DFT (r2SCAN) predicts that chalcopyrite MgSnAs₂ has an atomic volume of 27.7 A^3/atom.
r2SCAN+D3(BJ)-ATM predicts that Ba1 Ca3 Pd1 [#107] has an atomic volume of 39.0 A^3/atom.
When unstrained Sn (I41/amd) is measured, the volume is 27.06 Å³/atom (298 K, diffraction). r2SCAN+rVV10 predicts that white tin (tin) (+0.5% uniaxial deformation along [100]) has an atomic volume of 27.2 A^3/atom.
DFT (PBEsol) predicts that C1 In1 Ti1 V1 [#186] has an atomic volume of 13.8 A^3/atom.